| Compound | Symmetry | Case | measured | Theory | Remark | Result |
|---|---|---|---|---|---|---|
| silver bismuth selenide Ag₃BiSe₄ | C2/m, monoclinic | (11-1) face | - | r2SCAN+rVV10 | perhaps lowered by a distortion | E_surf 0.53 J/m^2 |
| rock-salt BaSe | Fm-3m | - | - | the study of doping limits (r2SCAN+rVV10, against HSE06's band edges) | - | n-type doping limit below the CBM -1.53 eV; EF − EV at the p-type doping limit -0.43 eV |
| zinc beryllium oxide Zn₃BeO₄ | I-42m, tetragonal | neutral O vacancy (V_O), at the O-rich extreme | - | HSE06 hybrid DFT | - | formation enthalpy 4.09 eV |
| yttrium rhodium carbide Y₈Rh₅C₁₂ | C2/m, monoclinic | - | - | r2SCAN meta-GGA | - | formation energy per atom -0.51 eV atom⁻¹ |
| UH₃CPO₅ | P-1, triclinic | - | - | HSE06 hybrid DFT | - | calculated band gap 4.65 eV |
| In₃₂AuAs₇P₂₄ | Cmm2, orthorhombic | (011) face | - | r2SCAN+rVV10 | - | E_surf 0.98 J/m^2 |
| AlGeO₃ | P-31m, trigonal | - | - | G0W0 with the Bethe-Salpeter equation (from r2SCAN) | - | calculated G0W0+BSE optical gap 5.77 eV; lowest G₀W₀-BSE excitation energy at Q = 0 5.77 eV; calculated Eb of the optical-gap exciton 0.47 eV |
| cubic gallium antimonide | - | - | formation enthalpy = -44 kJ/mol (zincblende, 298 K) | r2SCAN meta-GGA | - | formation energy per atom -0.23 eV atom⁻¹ |
| Mg3V2O8 | C2/m | - | Mg3V2O8 (Cmce): optical gap = 3.85 eV (fundamental absorption boundary, optical absorption) | r2SCAN meta-GGA | - | calculated direct gap Eg^dir 3.72 eV |
| Sr2CuGaO3S | P4/nmm | - | band gap = 2.43 eV (powder, diffuse reflectance) | HSE06 hybrid DFT | - | calculated direct gap Eg^dir 2.04 eV; calculated energy gap including spin-orbit interaction 2.03 eV |
| Na₂GeSe₃ | P2₁/c, monoclinic | - | - | r2SCAN meta-GGA | - | ε_STH − ε_VBM 0.55 eV; EST (hole) 0.08 eV |
| magnesium mercury cadmium selenide MgHgCd₂Se₄ | I-42m, tetragonal | - | - | r2SCAN+rVV10 | - | magnetic moment 0.00 μB/atom |
| arsenopyrite-type OsAsS | - | - | density = 10.03 g/cm³ (arsenopyrite type, 298 K, X-ray density) | r2SCAN meta-GGA | - | calculated density 10.02 g/cm3; energy relative to the most stable decomposition products -49 meV/atom; cohesive energy Ec 5.05 eV atom⁻¹ |
| TaVO4 | I41md | - | - | HSE06 hybrid DFT | - | calculated direct gap Eg^dir 2.81 eV; calculated energy gap including spin-orbit interaction 2.77 eV |
| Sc-Mg-Hf compound Sc₂Mg₂Hf | I4/mmm, tetragonal | - | - | r2SCAN meta-GGA | - | rigidity modulus 38 GPa; modulus of elasticity 93 GPa |
| Cu-Ag compound CuAg₉ | P4/mmm, tetragonal | - | - | r2SCAN meta-GGA | - | atomic volume 16.7 Å³/atom |